Simulation summary

Measurements on CdS (P63mc) find a volume of 25.12 Å³/atom (diffraction). At the DFT (LDA) level, wurtzite CdS shows an average volume per atom of 24 A^3/atom.
According to DFT-PBEsol, Zn$_{2}$Al$_{3}$ (#12) ((100)-plane biaxial strain: +2%) has an average volume per atom of 16 A^3/atom.
According to WC, Pt$_{2}$GaSb (#31) has an average volume per atom of 18 A^3/atom.
At the DFT-PBEsol level, CoPt$_{2}$Ni (#47) shows an average volume per atom of 13 A^3/atom.
When CsAgO (I4/m) is measured, the volume is 27.01 Å³/atom (diffraction). At the MACE-MPA-0 (machine-learned potential) level, CsAgO (#63) shows an average volume per atom of 31 A^3/atom.
At the DFT-PBEsol level, SD-Li$_{2}$PNO$_{2}$ ((010)-plane biaxial strain: +3%) shows an average volume per atom of 10 A^3/atom.
According to MACE-MPA-0 (machine-learned potential), La$_{3}$Pt$_{3}$As$_{4}$ (#220) has an average volume per atom of 23 A^3/atom.
At the PET-OMat-S (machine-learned potential) level, NiPd (#129) shows an average volume per atom of 13 A^3/atom.